Calculated properties

At the HSE06@PBE level, Ag6SbPS6 in R3 shows a theoretical lowest direct bandgap of 2.402 eV.
At the r2SCAN level, Cd2Mg2SeTe3 in P3m1 shows a theoretical lowest direct bandgap of 1.732 eV.
According to HSE06+D3(BJ), C10H6F6N2O2 in P-1 has a theoretical lowest direct bandgap of 4.077 eV.
According to SCAN0, C2H8ClN5O in P-1 (-4.5% axial strain along [001] at fixed cross-section) has a theoretical lowest direct bandgap of 6.853 eV.
According to evGW0@r2SCAN, Sc2Zn2O5 in P-3m1 has a theoretical lowest direct bandgap of 4.663 eV.
At the AM05+U level, Cd5BeS3Te3 in Cm shows a theoretical lowest direct bandgap of 0.757 eV.
According to HSE06, hexagonal Al4SiC4 (external pressure of 1.5 GPa) has a theoretical lowest direct bandgap of 2.713 eV and a direction-averaged hole mass m_h (harmonic mean) of 1.022 m₀. Experiment gives Al4SiC4 (hexagonal wurtzite-type Al4SiC4, P63mc) at ambient pressure a smallest direct gap of 3.2 eV (phase modulated spectroscopic ellipsometry).
At the M06-SX level, wolframite-type MgWO4 in P2/c (+0.5% biaxial strain in the (001) plane) shows a theoretical lowest direct bandgap of 5.662 eV. Measurements on unstrained MgWO4 (wolframite, P2/c) find a band gap of 4.06 eV (direct, optical absorption).
According to evGW0@PBEsol, CsGeSbCl6 in P312 (on the lattice of CsGeSbBr6) has a theoretical lowest direct bandgap of 4.771 eV.
According to TPSS, Rb2Cu2TiS4 in P42/mcm ((001) plane strained biaxially by +1%, remaining dimensions unchanged) has a theoretical lowest direct bandgap of 2.012 eV.
According to WC, kesterite Cu2ZnGeS4 in I-4 has a theoretical lowest direct bandgap of 0.657 eV. Experimentally, it has a band gap of 2.07 eV (300 K, optical transmission).
At the vdW-DF-C09 level, Pb2GeO4 in I4/mmm shows a theoretical lowest direct bandgap of 2.165 eV.